Simulation summary

PBEsol run on CrHfAs2 (space group P-3m1), under biaxial strain of -1% in the (0001) plane finished: V/N = 17 A^3/atom
PBEsol run on rhombohedral BaBiO3 (space group R-3), +1.5% biaxial strain in the (11-20) plane finished: V/N = 17 A^3/atom [experiment: unstrained BaBiO3 (R-3): volume 16.58 Å³/atom (diffraction)]
HISS run on CdGaAlSeS2Te (space group P1) (remark: doubtful) finished: directionally averaged hole effective mass (harmonic mean) = 0.958 m0
PBEsol run on RhPtIrAl3 (space group P4mm) finished: second-order elastic constant C33 = 253.4 GPa, second-order elastic constant C44 = 106.8 GPa, polycrystalline Poisson's ratio ν (Hill average) = 0.322, longitudinal wave speed c_L in a polycrystal = 5.398 km s⁻¹, transverse elastic wave velocity in the polycrystal = 2.767 km s⁻¹, Θ_D (elastic) = 386.0 K
PET-OMat-S+D3(BJ) (machine-learned potential) run on K2Li2SnTe4 (space group C222) finished: minimum optical phonon frequency ω_min at the Γ point (imaginary modes negative) = 34.90 cm-1
HSE06+D3 run on AsAt3 (space group R-3) finished: calculated E_g^dir = 2.407 eV
LDA run on Sc2VMoGa2 (space group P-4m2) finished: V/N = 17 A^3/atom
r2SCAN+D3(BJ) run on HfPt2S5Se (space group P3m1) finished: CBM effective mass = 0.49 m0